First-principles data

We ran r2SCAN meta-GGA on hexagonal HfLa2N2O2 (P-6m2, no. 187) and found that its heat of formation is -2.49 eV per atom.
When trigonal AlGa5As6 (P3m1, no. 156) is calculated with r2SCAN meta-GGA, the volume is 22.8 Å³ per atom.
We ran GGA-PBEsol on cubic elemental tin (Sn) (Pm-3m, no. 221) and found that its C44 is 2.26 GPa and its polycrystalline Poisson's ratio ν (Hill average) is 0.386. In experiments on Sn (I41/amd), the Poisson's ratio is 0.33 (293 K, annealed).
When orthorhombic NbZrHf2O8 (Pmm2, no. 25) (+1.5% uniaxial strain parallel to [100]) is calculated with GGA-PBE, the volume is 11.3 Å³ per atom.
We ran HSE06@PBE on LiInSeTe (I212121) (+1.5% biaxial strain in the (001) plane) and found that its computed bandgap energy is 2.12 eV.
We ran r2SCAN meta-GGA on tetragonal Hf2MgCaP4 (P4/mmm, no. 123) and found that its volume is 19.3 Å³ per atom.
We ran GGA-PBE on hexagonal Ru3NaSi2 (P6/mmm, no. 191) and found that its DOS near EF (about ±0.2 eV) is 0.956 states/eV per atom, its spin polarisation of the electronic states near the Fermi level is -8.38 % and its largest local magnetic moment (spin contribution) is 0.509 Bohr magnetons.
We ran DFT-LDA on orthorhombic WTi2Ge6 (C222, no. 21) (+3% biaxial strain parallel to (001)) and found that its computed bandgap energy is 0.00 eV.
When CsPbI3 (Pm-3m) (at 2 GPa) is calculated with GGA-PBE, the B0 is 24 GPa. As measured, CsPbI3 (Pnma) at ambient pressure has a bulk modulus of 14 GPa (powder, synchrotron XRD in a diamond anvil cell).
We ran GGA-PBE on rock-salt SrTe (Fm-3m) and found that its hole eff. mass (directional harmonic avg.) is 0.345 m0.
We ran GGA-PBE on cubic TiHfBa2O6 (Fm-3m, no. 225) (remark: without LO-TO splitting) and found that its highest optical phonon frequency at Γ is 758 cm^-1.
When AlB3N4 (Imm2) (at 3 GPa) is calculated with GFN1-xTB (tight binding), the computed bandgap energy is 0.50 eV.